Simulation summary

formula	symmetry	system	experiment	method	remark	result
Cu<sub>2</sub>VS<sub>4</sub>	P-42m, No. 111	(001)-plane biaxial strain: +1.6%	-	DFT-LDA	-	density of states N(E) averaged over approximately E<sub>F</sub> ± 0.2 eV 0.718 states/eV per atom; strain energy E<sub>s</sub> 3.602 meV/atom; mean in-plane stress (negative in compression) 1.791 GPa
Zr<sub>2</sub>VMo	R-3m, No. 166	-	-	r2SCAN meta-GGA	-	V/N 18.9 Å³ per atom
NiAs-type IrSn	-	-	-	BEEF-vdW	-	density of states N(E) averaged over approximately E<sub>F</sub> ± 0.2 eV 0.412 states/eV per atom; ⟨v<sub>F</sub>⟩ 7.378 10⁵ m/s
Cd5SSeTe3	No. 160	-	-	HISS	-	V/N 31.4 Å³ per atom
RbInBr<sub>6</sub>	P1, No. 1	-	-	mBEEF	-	V/N 42.4 Å³ per atom
YAuAgAl	F-43m	-	-	WC	-	E<sub>form</sub> -0.60 eV/atom
Al<sub>6</sub>As<sub>5</sub>Sb	P3m1, No. 156	-	-	GFN1-xTB (tight binding)	-	V/N 22.3 Å³ per atom
MgAg<sub>2</sub>GeS<sub>4</sub>	I-42m, No. 121	-	-	DFT-LDA	-	E<sub>form</sub> -0.60 eV/atom
Hf2CS	R-3m	-	-	r2SCAN-L	-	V/N 15.0 Å³ per atom
BaMg<sub>2</sub>N<sub>2</sub>	P-3m1, No. 164	-	-	PET-OMAD-S (machine-learned potential)	without LO-TO splitting	highest-frequency Γ mode without LO–TO splitting 477 cm⁻¹
Ti3In	I4/mmm	+2% uniaxial strain along [001]	-	DFT-LDA	-	density of states N(E) averaged over approximately E<sub>F</sub> ± 0.2 eV 0.945 states/eV per atom; ⟨v<sub>F</sub>⟩ 2.536 10⁵ m/s; strain energy E<sub>s</sub> 2.122 meV/atom; applied uniaxial stress (σ > 0 for tension) 2.614 GPa
CdHg<sub>2</sub>Te<sub>3</sub>	I-4m2, No. 119	-	-	DFT (PBEsol)	without LO-TO splitting	highest-frequency Γ mode without LO–TO splitting 145 cm⁻¹
Ca<sub>2</sub>Ge<sub>3</sub>O<sub>8</sub>	C2/m, No. 12	-	-	DFT (PBEsol)	-	θ<sub>D</sub> from the mean sound velocity 533.6 K
GeSi<sub>3</sub>	P2/m, No. 10	(010)-plane biaxial strain: -0.5%	Si0.75Ge0.25 (diamond-type random alloy, Fd-3m): highest zone-centre phonon 502 cm⁻¹ (film, 300 K, Raman scattering)	HSE06 hybrid DFT	without LO-TO splitting	highest-frequency Γ mode without LO–TO splitting 516 cm⁻¹
SrAg5	F-43m	-	-	HSE06 hybrid DFT	-	E<sub>form</sub> -0.15 eV/atom
Ga<sub>4</sub>AlAs<sub>3</sub>Sb<sub>2</sub>	R3m, No. 160	(10-10)-plane biaxial strain: -2.4%	-	DFT (PBEsol)	-	lowest zone-centre optic mode frequency (negative when imaginary) 32.88 cm⁻¹
CaAu<sub>3</sub>Al<sub>2</sub>	P6/mmm, No. 191	-	-	r2SCAN+D3(BJ)-ATM	doubtful	density of states N(E) averaged over approximately E<sub>F</sub> ± 0.4 eV 0.385 states/eV per atom
D019 YMg<sub>3</sub>	P6<sub>3</sub>/mmc, No. 194	-	-	rVV10	-	density of states N(E) averaged over approximately E<sub>F</sub> ± 0.2 eV 0.835 states/eV per atom
InP	Cmc2<sub>1</sub>, No. 36	-	InP (phase not stated): band gap 1.35 eV (direct, unstrained)	AM05	-	computed energy gap 0.64 eV
LiO<sub>2</sub>Cl	Cmcm, No. 63	-	-	DFT (PBEsol)	doubtful: two programs disagree under PBEsol	lowest zone-centre optic mode frequency (negative when imaginary) 50.23 cm⁻¹
Sc<sub>2</sub>InAuO<sub>6</sub>	P-1, No. 2	-	-	r2SCAN meta-GGA	-	direction-averaged optical dielectric constant 5.287; zero-frequency electronic refractive index (directional average) 2.299
GeSb<sub>4</sub>STe<sub>6</sub>	P-3m1, No. 164	-	-	rVV10	-	E<sub>form</sub> -0.16 eV/atom
Sc<sub>2</sub>O<sub>3</sub>	P6<sub>3</sub>/mmc, No. 194	-	Sc2O3 (Ia-3): highest zone-centre phonon 669 cm⁻¹ (powder, Raman)	DFT-LDA	without LO-TO splitting	highest-frequency Γ mode without LO–TO splitting 685 cm⁻¹
CrFe<sub>2</sub>GaC	P4/mmm, No. 123	-	-	PBEsol+DMFT	-	maximum dynamically screened moment of a d shell in the paramagnetic state 1.289 μ_B; instantaneous d-shell moment (maximum over sites) 2.349 μ_B; quasiparticle mass enhancement 3.031
LaCo<sub>2</sub>PbSi	I4mm, No. 107	-	-	DFT-LDA	doubtful: it includes the strain energy of another functional's geometry	E<sub>form</sub> -0.42 eV/atom
YTiNO<sub>2</sub>	I2<sub>1</sub>2<sub>1</sub>2<sub>1</sub>, No. 24	-	-	r2SCAN meta-GGA	-	a 5.460 Å; lattice constant b 5.488 Å; c-axis lattice parameter 7.661 Å; ρ<sub>calc</sub> 5.289 g/cm³; mean nearest-neighbour distance 2.031 Å; average distance from Ti to its 6 nearest neighbors 1.997 Å
In<sub>2</sub>AlBAs<sub>4</sub>	Amm2, No. 38	(001)-plane biaxial strain: +2.25%	-	N12	-	lowest zone-centre optic mode frequency (negative when imaginary) 48.99 cm⁻¹
Na2LiInBr2Cl4	P1	-	-	PET-MAD-S 1.6 (machine-learned potential)	-	shear sound speed (polycrystalline) 1.735 km/s; θ<sub>D</sub> from the mean sound velocity 192.8 K
NbVPd2	P4/mmm	-	-	r2SCAN meta-GGA	-	V/N 15.0 Å³ per atom
Ba2ScRuO6	No. 166	in the Ba2LaRuO6 lattice	-	PBEsol+DMFT	-	maximum dynamically screened moment of a d shell in the paramagnetic state 2.431 μ_B; instantaneous d-shell moment (maximum over sites) 2.740 μ_B
KTe	Pbam, No. 55	using the RbTe cell parameters	-	PBEsol+D4+SOC	-	computed energy gap 0.67 eV
Ag<sub>4</sub>S<sub>3</sub>	I4<sub>1</sub>/amd, No. 141	-	-	HSE06 hybrid DFT	-	E<sub>form</sub> 0.03 eV/atom